As substituting for Te (site 2 of 3) in Hg3Zn2Te5 [F222] (1 in 15) was studied in HSE06 hybrid DFT, where its calculated largest eigenvalue gap in the neighborhood of the Fermi level equals 0.561 eV and its calculated highest occupied to lowest unoccupied eigenvalue gap equals 0.000 eV.
Pb substituting for Al in CuZn2AlS4 [I-42m] (1 in 5) was studied in PBE0-1/3 (remark: doubtful), where its calculated largest eigenvalue gap in the neighborhood of the Fermi level equals 1.777 eV.
A neutral S vacancy (site 2 of 2) in HgGa₂S₂Se₂ [P1] (35-atom cell) was studied in r2SCAN meta-GGA, where its calculated largest eigenvalue gap in the neighborhood of the Fermi level equals 1.730 eV and its calculated highest occupied to lowest unoccupied eigenvalue gap equals 1.730 eV.
Within HSE06+D3(BJ), PbMn₂I₆ [C2/m] is found to have a calculated largest eigenvalue gap in the neighborhood of the Fermi level of 3.359 eV, a calculated highest occupied to lowest unoccupied eigenvalue gap of 3.359 eV and a max. atomic spin moment m_s of 4.549 Bohr magnetons.
Within HSE06 hybrid DFT, Pb substituting for Ba (12-fold site) in BaHf₂O₅ [C2/m] (1 in 6) is found to have a calculated largest eigenvalue gap in the neighborhood of the Fermi level of 5.253 eV and a calculated highest occupied to lowest unoccupied eigenvalue gap of 5.253 eV.
Within DFT (PBEsol), Mg substituting for Sc in ScGaAlInN4 [Pm] (1 in 4) (remark: doubtful: the moment doesn't fit the electron count, so bands are partly filled on this k-mesh) is found to have a calculated largest eigenvalue gap in the neighborhood of the Fermi level of 1.720 eV and a calculated highest occupied to lowest unoccupied eigenvalue gap of 0.000 eV.
Neutral interstitial Rb in RbCrSe₂ [R3̄m] (28-atom cell) was studied in HSE06 hybrid DFT, where its calculated largest eigenvalue gap in the neighborhood of the Fermi level equals 1.479 eV, its calculated highest occupied to lowest unoccupied eigenvalue gap equals 0.079 eV, its total magnetic moment per cell equals 22 Bohr magnetons and its max. atomic spin moment m_s equals 3.398 Bohr magnetons.
Within B3PW91, Ir substituting for Ga in GaS [R3̄m] (1 in 14) is found to have a calculated largest eigenvalue gap in the neighborhood of the Fermi level of 1.814 eV, a calculated highest occupied to lowest unoccupied eigenvalue gap of 1.814 eV, a total magnetic moment per cell of 2 Bohr magnetons and a max. atomic spin moment m_s of 1.095 Bohr magnetons. When GaS (3-layer polytype, R-3m) is measured, the band gap is 2.55 eV (film, room-temperature photoluminescence).
Within r²SCAN+rVV10, Na₂ZrTeO₆ [R3̄] is found to have a calculated largest eigenvalue gap in the neighborhood of the Fermi level of 3.587 eV and a calculated highest occupied to lowest unoccupied eigenvalue gap of 3.587 eV.
Within r²SCAN0, Au substituting for Pd in Cs₂PdH₂ [Pnnm] (1 in 6) is found to have a calculated largest eigenvalue gap in the neighborhood of the Fermi level of 2.139 eV and a calculated highest occupied to lowest unoccupied eigenvalue gap of 0.000 eV.
F substituting for O (site 1 of 3) in SrCaAl4O8 [Imm2] (1 in 24) was studied in HSE06 hybrid DFT, where its calculated largest eigenvalue gap in the neighborhood of the Fermi level equals 5.580 eV and its calculated highest occupied to lowest unoccupied eigenvalue gap equals 0.000 eV.
Within HSE06 hybrid DFT, In substituting for Sn in AgSnAsTe₃ [P2₁/m] (1 in 4) is found to have a calculated largest eigenvalue gap in the neighborhood of the Fermi level of 0.354 eV and a calculated highest occupied to lowest unoccupied eigenvalue gap of 0.000 eV.
A neutral Br vacancy (site 1 of 2) in SbBrCl3 [P1] (30-atom cell) was studied in HSE06+D3(BJ), where its calculated largest eigenvalue gap in the neighborhood of the Fermi level equals 1.519 eV, its calculated highest occupied to lowest unoccupied eigenvalue gap equals 1.057 eV, its total magnetic moment per cell equals 1 Bohr magnetons and its max. atomic spin moment m_s equals 0.298 Bohr magnetons.
Ba₃Si₆N₂O₁₂ [P3̄] was studied in DFT (PBEsol), where its calculated largest eigenvalue gap in the neighborhood of the Fermi level equals 4.646 eV and its calculated highest occupied to lowest unoccupied eigenvalue gap equals 4.646 eV. When Ba3Si6N2O12 (P-3) is measured, the optical gap is 5.25 eV (powder, Tauc plot with exponent 1/2, diffuse reflectance).
GeSiO₄ [I4̄] was studied in sX-LDA, where its calculated largest eigenvalue gap in the neighborhood of the Fermi level equals 6.568 eV and its calculated highest occupied to lowest unoccupied eigenvalue gap equals 6.568 eV.
A neutral Mg-on-Ca antisite (site 2 of 2) in Ca₃MgO₄ [P4/mmm] (32-atom cell) was studied in HSE06 hybrid DFT, where its calculated largest eigenvalue gap in the neighborhood of the Fermi level equals 5.337 eV and its calculated highest occupied to lowest unoccupied eigenvalue gap equals 5.337 eV.
Within HSE06 hybrid DFT, Hf₄Sn₄Ge₈SO₃₁ [Cm] is found to have a calculated largest eigenvalue gap in the neighborhood of the Fermi level of 2.574 eV and a calculated highest occupied to lowest unoccupied eigenvalue gap of 2.574 eV.
Within HSE06 hybrid DFT, Se substituting for As in CoAsTe [P2₁3] (1 in 16) is found to have a calculated largest eigenvalue gap in the neighborhood of the Fermi level of 0.992 eV and a calculated highest occupied to lowest unoccupied eigenvalue gap of 0.000 eV.
Within rev-vdW-DF2, CsAgPSe₃ [P2₁/c] is found to have a calculated largest eigenvalue gap in the neighborhood of the Fermi level of 1.375 eV and a calculated highest occupied to lowest unoccupied eigenvalue gap of 1.375 eV. Measurements on it find a band gap of 2.55 eV (powder, 295 K, diffuse reflectance).
Within HSE06 hybrid DFT, monoclinic Sc₂O₃ is found to have a calculated largest eigenvalue gap in the neighborhood of the Fermi level of 5.209 eV and a calculated highest occupied to lowest unoccupied eigenvalue gap of 5.209 eV. In the lab, Sc2O3 (Ia-3) shows a band gap of 5.9 eV (single crystal).
Ag substituting for Hg in Cd₅HgS₄Se₂ [P3m1] (1 in 4) was studied in r²SCAN+D3(BJ), where its calculated largest eigenvalue gap in the neighborhood of the Fermi level equals 0.737 eV and its calculated highest occupied to lowest unoccupied eigenvalue gap equals 0.000 eV.
stannite Cu₂ZnSnSe₄ was studied in Hartree-Fock (remark: doubtful), where its calculated largest eigenvalue gap in the neighborhood of the Fermi level equals 6.988 eV. Experimentally, Cu2ZnSnSe4 (I-4) has a band gap of 1.0 eV (direct).
S substituting for O (4-fold site) in ZnGeO3 [Pnma] (1 in 24) was studied in HSE06 hybrid DFT, where its calculated largest eigenvalue gap in the neighborhood of the Fermi level equals 3.193 eV and its calculated highest occupied to lowest unoccupied eigenvalue gap equals 3.193 eV.
chalcopyrite CuAlS₂ was studied in DFT-LDA, where its calculated largest eigenvalue gap in the neighborhood of the Fermi level equals 2.016 eV and its calculated highest occupied to lowest unoccupied eigenvalue gap equals 2.016 eV. In experiments on CuAlS2 (I-42d), the band gap is 3.5 eV (chalcopyrite, 298 K).